With rVV10, we obtain for a neutral H interstitial in CsHgAlF6 in P312 (27-atom cell) a net spin magnetisation per cell of 0.984 μ_B and a maximum local spin moment of 0.428 μ_B.
With DFT (r2SCAN), we obtain for K2NiF4-type calcium orthosilicate a cell volume per atom of 11 Å³/atom. Experiment gives Ca2SiO4 (P21/c) a volume of 12.38 Å³/atom (diffraction).